Simulation summary

r²SCAN predicts that HfWAu8 in Cmmm has a density of 18.32 g/cm^3, a mean nearest-neighbour (NN) spacing of 2.875 Å, an a-axis lattice constant of 4.175 Å, a lattice parameter b of 20.16 Å, a cell parameter along the c axis of 4.176 Å and an avg. NN distance at the Hf site (12 neighbors) of 2.891 Å.
r²SCAN predicts that NbNiPt2 in Pmmn has a density of 15.49 g/cm^3, a mean nearest-neighbour (NN) spacing of 2.677 Å, an a-axis lattice constant of 4.442 Å, a lattice parameter b of 5.437 Å, a cell parameter along the c axis of 4.812 Å and an avg. NN distance at the Pt site (12 neighbors) of 2.746 Å.
r²SCAN predicts that ordered Sn0.5Ge0.5P in I-42d has a density of 4.621 g/cm^3, a mean nearest-neighbour (NN) spacing of 2.457 Å, an a-axis lattice constant of 6.596 Å, a cell parameter along the c axis of 8.369 Å and an avg. NN distance at the Sn site (4 neighbors) of 2.797 Å.
r²SCAN gives L12 Pt3Pb a density of 19.19 g/cm^3, a mean nearest-neighbour (NN) spacing of 2.894 Å, an a-axis lattice constant of 4.093 Å and an avg. NN distance at the Pb site (12 neighbors) of 2.894 Å. Measurements on Pt3Pb (Pm-3m) find a = 4.058 Å (diffraction).
r²SCAN gives AuPd in I41/amd a density of 15.56 g/cm^3, a mean nearest-neighbour (NN) spacing of 2.831 Å, an a-axis lattice constant of 4.003 Å, a cell parameter along the c axis of 8.079 Å and an avg. NN distance at the Pd site (12 neighbors) of 2.839 Å.
r²SCAN predicts that SrCoSi in P4/nmm has a density of 4.225 g/cm^3, a mean nearest-neighbour (NN) spacing of 2.556 Å, an a-axis lattice constant of 3.892 Å, a cell parameter along the c axis of 9.062 Å and an avg. NN distance at the Co site (4 neighbors) of 2.244 Å.
r²SCAN gives Ba4PoTe3 in Pm-3m ((001) biaxial strain, ε = +2.4%) a density of 5.083 g/cm^3, a mean nearest-neighbour (NN) spacing of 3.527 Å, a shortest Ba–neighbor distance in the first coordination shell of 3.527 Å, a longest center-to-vertex distance in the Ba coordination polyhedron of 3.634 Å and an out-of-plane strain ε⊥ for the (001) orientation of -0.615 %.
r²SCAN+D3(BJ) gives Nb2PtS4Se2 in P3m1 a density of 6.072 g/cm^3, a mean nearest-neighbour (NN) spacing of 2.476 Å, an a-axis lattice constant of 3.477 Å, a cell parameter along the c axis of 17.42 Å and an avg. NN distance at the Nb site (6 neighbors) of 2.520 Å.
r²SCAN predicts that GaAg3 in P-6m2 has a density of 9.591 g/cm^3, a mean nearest-neighbour (NN) spacing of 2.825 Å, an a-axis lattice constant of 2.923 Å, a cell parameter along the c axis of 9.202 Å and an avg. NN distance at the Ga site (12 neighbors) of 2.860 Å.
HSE predicts that GeTe2 (germanium ditelluride) in P41212 has a density of 5.140 g/cm^3, a mean nearest-neighbour (NN) spacing of 2.579 Å, an a-axis lattice constant of 6.684 Å, a cell parameter along the c axis of 9.481 Å and an avg. NN distance at the Te site (2 neighbors) of 2.602 Å.
r²SCAN gives kesterite copper cadmium germanium sulfide a density of 4.605 g/cm^3, a mean nearest-neighbour (NN) spacing of 2.305 Å, an a-axis lattice constant of 5.401 Å, a cell parameter along the c axis of 10.89 Å and an avg. NN distance at the Cd site (4 neighbors) of 2.520 Å. In experiments on Cu2CdGeS4 (orthorhombic, Pmn21), the density is 4.6 g/cm³ (calculated from X-ray cell).
r²SCAN gives ordered Al0.5Ga1.5O3 in Pc a density of 6.060 g/cm^3, a mean nearest-neighbour (NN) spacing of 1.911 Å, an a-axis lattice constant of 4.944 Å, a lattice parameter b of 5.063 Å, a cell parameter along the c axis of 8.783 Å and a lattice angle β of the conventional cell of 124.1 °.
GGA-PBEsol predicts that CeAg2Ga in Fm-3m has a density of 8.818 g/cm^3, a mean nearest-neighbour (NN) spacing of 2.964 Å, an a-axis lattice constant of 6.844 Å and an avg. NN distance at the Ga site (8 neighbors) of 2.964 Å.
r²SCAN predicts that La4SeO in Cm has a density of 5.852 g/cm^3, a mean nearest-neighbour (NN) spacing of 2.644 Å, an a-axis lattice constant of 26.45 Å, a lattice parameter b of 3.958 Å, a cell parameter along the c axis of 7.331 Å and a lattice angle β of the conventional cell of 105.8 °.
HSE predicts that KRb3Sr4Bi3As in I4mm has a density of 4.072 g/cm^3, a mean nearest-neighbour (NN) spacing of 3.363 Å, an a-axis lattice constant of 8.008 Å, a cell parameter along the c axis of 17.14 Å, a mean bond length at the Bi site for 5-fold coordination of 3.426 Å and a mean bond length at the As site for 5-fold coordination of 3.243 Å.
GGA-PBEsol gives MnFe2S4 in C2/m (remark: doubtful) a density of 5.475 g/cm^3, a mean nearest-neighbour (NN) spacing of 2.211 Å, an a-axis lattice constant of 11.04 Å, a lattice parameter b of 3.244 Å, a cell parameter along the c axis of 5.603 Å and a lattice angle β of the conventional cell of 116.9 °.